{"formula": "Hf2ZrSnS8", "sg": "C2/m", "xc": "r2SCAN+rVV10", "remark": "doubtful: the gap is so narrow that the bands may be inverted", "hole effective mass m_h* harmonically averaged over directions [m0]": 0.805}
{"formula": "CsTlZrF6 (cesium thallium zirconium fluoride)", "sg": "#149", "xc": "PET-MAD-S 1.6 (machine-learned potential)", "polycrystalline shear modulus in the Voigt-Reuss-Hill approximation [GPa]": 6.12, "Hill-averaged Young's modulus [GPa]": 16.26, "elastic constant C11 [GPa]": 39.40, "elastic constant C12 [GPa]": 28.38, "elastic constant C13 [GPa]": 11.27, "elastic constant C33 [GPa]": 10.35}
{"formula": "K2BaTa2O7 (potassium barium tantalum oxide)", "sg": "#139", "case": "cell parameters taken from K2SrTa2O7", "xc": "r2SCAN+D3(BJ)", "remark": "without LO-TO splitting", "highest phonon wavenumber at q = 0 (without LO–TO splitting) [cm-1]": 834}
{"formula": "intermetallic TaCoNi", "sg": "#74", "xc": "SevenNet-l3i5 (machine-learned potential)", "bulk elastic modulus [GPa]": 241}
{"formula": "Sc3AlN4 (scandium aluminum nitride)", "sg": "#139", "case": "ε_biax = +1% in the (001) plane", "xc": "HSEsol", "calculated minimum vertical band gap [eV]": 1.311}
{"formula": "SrTa2O6", "sg": "P-31m", "xc": "r2SCAN meta-GGA", "V/N [A^3/atom]": 14.5, "experiment": "SrTa2O6 (Pnma): volume = 13.12 Å³/atom (diffraction)"}
{"formula": "Cs2NaZnF6 (cesium sodium zinc fluoride)", "sg": "#225", "case": "at 16 GPa", "xc": "DFT (PBEsol)", "remark": "without LO-TO splitting", "highest phonon wavenumber at q = 0 (without LO–TO splitting) [cm-1]": 499}
{"formula": "Al2 Bi3 In2 P1", "sg": "#115", "xc": "vdW-DF3-opt2", "calculated energy band gap [eV]": 0.00}
{"formula": "Ga1 In1 O8 Sb2", "sg": "#2", "xc": "MACE-MPA-0 (machine-learned potential)", "bulk elastic modulus [GPa]": 166}
{"formula": "Al2 Hg1 Se2 Te2", "sg": "#5", "xc": "DFT (PBEsol)", "remark": "without LO-TO splitting", "highest phonon wavenumber at q = 0 (without LO–TO splitting) [cm-1]": 354}
{"formula": "MgZn4Te2Se3", "sg": "Cm", "xc": "PET-OMAD-S (machine-learned potential)", "polycrystalline shear modulus in the Voigt-Reuss-Hill approximation [GPa]": 21.98, "Hill-averaged Young's modulus [GPa]": 57.83, "Poisson's ratio (Voigt–Reuss–Hill average)": 0.316, "polycrystalline longitudinal elastic wave velocity v_l [km/s]": 4.001, "transverse elastic wave velocity in the polycrystal [km/s]": 2.076, "θ_D from the mean sound velocity [K]": 235.5}
{"formula": "CdHg2ZnS4", "sg": "Cm", "case": "-1.5% uniaxial strain along [100]", "xc": "r2SCAN meta-GGA", "V/N [A^3/atom]": 24.0}
{"formula": "B1 Nb1 Te1", "sg": "#166", "xc": "optB86b-vdW", "calculated energy band gap [eV]": 0.00}
{"formula": "MgHfF6 (magnesium hafnium fluoride)", "sg": "#12", "xc": "DFT (PBEsol)", "polycrystalline shear modulus in the Voigt-Reuss-Hill approximation [GPa]": 36.91, "Hill-averaged Young's modulus [GPa]": 92.34, "Poisson's ratio (Voigt–Reuss–Hill average)": 0.251, "polycrystalline longitudinal elastic wave velocity v_l [km/s]": 5.165, "transverse elastic wave velocity in the polycrystal [km/s]": 2.978}
{"formula": "intermetallic VFe3", "sg": "#221", "case": "ε_[111] = +1%, uniaxial", "xc": "r2SCAN meta-GGA", "remark": "doubtful", "lowest q = 0 optical phonon frequency ν_opt (minus sign if imaginary) [cm-1]": 173.9}
{"formula": "Pb4 S1 Se2 Te1", "sg": "#123", "case": "ε_biax = -0.5% in the (001) plane", "xc": "ωB97X", "calculated minimum vertical band gap [eV]": 4.173}
{"formula": "Ge4 S7 Te1", "sg": "#160", "xc": "PET-MAD-S 1.6 (machine-learned potential)", "elastic constant C44 [GPa]": 23.42, "Poisson's ratio (Voigt–Reuss–Hill average)": 0.289, "polycrystalline longitudinal elastic wave velocity v_l [km/s]": 4.593, "transverse elastic wave velocity in the polycrystal [km/s]": 2.503, "θ_D from the mean sound velocity [K]": 303.0}
{"formula": "Al1 As2 In2 Sb1", "sg": "#119", "case": "at 3 GPa", "xc": "r2SCAN meta-GGA", "ΔV/V [%]": -4.621}
{"formula": "Ge3 Se1 Sn1 Te3", "sg": "#160", "xc": "PET-OMAD-S (machine-learned potential)", "formation enthalpy [eV per atom]": -0.17}
{"formula": "Ca2VO3", "sg": "C2/m", "xc": "HSEsol", "net magnetization [μB per atom]": 0.00}
{"formula": "Cl2 O2 Sr2 Zn1", "sg": "#12", "xc": "DFT (PBEsol)", "static relative permittivity": 12.2}
{"formula": "intermetallic PtCuAl6", "sg": "#123", "xc": "r2SCAN meta-GGA", "N(E) within ~0.2 eV of E_F [states/eV per atom]": 0.374}
{"formula": "YTlGeBr6", "sg": "P312", "xc": "HSE06 hybrid DFT", "calculated energy band gap [eV]": 4.10}
{"formula": "Y2HfN3 (yttrium hafnium nitride)", "sg": "#164", "xc": "r2SCAN meta-GGA", "cell parameter a [Å]": 3.345, "unit-cell parameter c [Å]": 8.307, "density ρ [g/cm^3]": 8.215, "mean NN distance [Å]": 2.337}